Computed values

At the optB88-vdW level, Sn₅C [#69] (remark: doubtful: it includes the strain energy of another functional's geometry) shows a formation energy per atom of 0.71 eV per atom.
At the TM level, Cs2IrF6 [Fm-3m] (+1% biaxial strain in the (111) plane) shows a net spin moment of 0.11 μ_B/atom.
At the MACE-MPA-0 (machine-learned potential) level, Fe₇Al [#139] (+3.6% biaxial strain parallel to (001)) shows an elastic strain energy of 19.62 meV/atom and a mean biaxial stress (tension positive) of 7.151 GPa.
At the PBEsol+DMFT level, FeNi [#51] shows a long-time d-shell moment in the paramagnet (maximum over sites) of 1.979 μB and a highest instantaneous on-site magnetic moment of the d electrons of 2.456 μB.
At the GGA-PBEsol level, Ta₂NbSbO₁₀ [#8] shows an average of the 5 shortest interatomic distances from the Sb site of 1.964 Å.
At the HSE level, Co2Cu3 [R-3m] shows a volume per atom of 11.9 Å³ per atom.
According to vdW-DF-cx, Ta₂Mn [#139] has a D(E) averaged from about 0.2 eV below to about 0.2 eV above EF of 0.396 states/eV per atom, an average vF of 6.255 10⁵ m/s, a Voigt–Reuss–Hill shear modulus of 104.7 GPa, a modulus of elasticity (Hill average) of 275.6 GPa, an elastic stiffness c11 of 430.0 GPa and an elastic stiffness c12 of 149.3 GPa.
At the r²SCAN level, Zn8Si [I4/mmm] shows a formation energy per atom of 0.12 eV per atom.
At the N12 level, B20 FeSi (-3% biaxial strain parallel to (110)) shows a strong-absorption edge at α = 10 × 10⁴ cm⁻¹ of 0.284 eV, a reflectance at 589 nm of 47.54 %, a refractive index at a wavelength of 589 nm of 3.932, an extinction coefficient k at 589 nm of 2.378, a refractive index at a wavelength of 193 nm of 2.936 and an extinction coefficient k at 193 nm of 2.456.
At the SevenNet-0 (machine-learned potential) level, ZrTiGe₂O₈ [#82] (under biaxial strain of +2.4% in the (001) plane, other dimensions fixed) shows an elastic strain energy of 19.84 meV/atom and a mean biaxial stress (tension positive) of 12.11 GPa.
According to r²SCAN, HgS [P42/mnm] has a volume per atom of 27.5 Å³ per atom. Measurements on HgS (F-43m) find a volume of 25.05 Å³/atom (diffraction).
At the N12-SX level, LiScPb₂O₆ [#146] shows a calculated bandgap of 2.29 eV.